Calculated properties

formula, space group, system, theory, remark, result, measured
marcasite-type RuAs2, Pnnm, +1.5% uniaxial strain along [010], WC, -, cell volume per atom 17.1 Å3/atom, unstrained RuAs2 (Pnnm): volume = 16.61 Å³/atom (diffraction)
HfNbNi2, P4/mmm, -, DFT-PBEsol, -, lattice parameter a 3.054 Å; c lattice constant 6.298 Å; ρ 10.99 g/cc; average nearest-neighbour interatomic distance 2.662 Å; minimum distance from Ni to its nearest neighbors 2.651 Å, -
Fe-Pb compound Fe2Pb, P6_3/mmc, -, revTPSS, doubtful: it includes the strain energy of another functional's geometry, ΔHf 0.56 eV atom⁻¹, -
Ge3Si7, Imm2, "+3% biaxial strain in the (001) plane, other dimensions held", DFT-r2SCAN, -, CBM effective mass 0.27 m₀, -
vanadium nickel silicide (VNiSi), F-43m, -, WC, -, net magnetic moment μ 0.29 Bohr magnetons per atom, -
FeCoPtNi, Pmmm, -, WC, -, net magnetic moment μ 1.38 Bohr magnetons per atom, "Fe0.25Co0.25Ni0.25Pt0.25 (alloy, Fm-3m): saturation moment per atom = 1.464 μB (magnetization isotherm at 50 K)"
SnGeO2, P4/nmm, +3% biaxial strain in the (001) plane, DFT (LDA), -, computed Eg 0.81 eV, -
ordered CdSn0.5Ge0.5O3, R3, -, SevenNet-l3i5 (machine-learned potential), -, G_Hill 41.78 GPa; aggregate Young's modulus Y (VRH) 113.5 GPa; elastic constant C11 244.3 GPa; elastic constant C12 126.0 GPa; elastic constant C13 81.04 GPa; elastic constant C33 174.0 GPa, -
CsVS2O6, Cc, -, PBE+U, -, "computed band gap on the k-point mesh, which may exceed the true gap (0 if below 0.1 eV) 1.83 eV", -
magnesium mercury zinc oxide (MgHgZnO3), P3m1, -, revPBE, -, K0 115 GPa, -
RuBN2, P-6m2, lattice parameters set to FeBN2 values, DFT-r2SCAN, -, computed Eg 0.00 eV, -
InFeNP, Pmm2, (001)-plane biaxial strain: +1.5%, rev-vdW-DF2, -, computed Eg 0.00 eV, -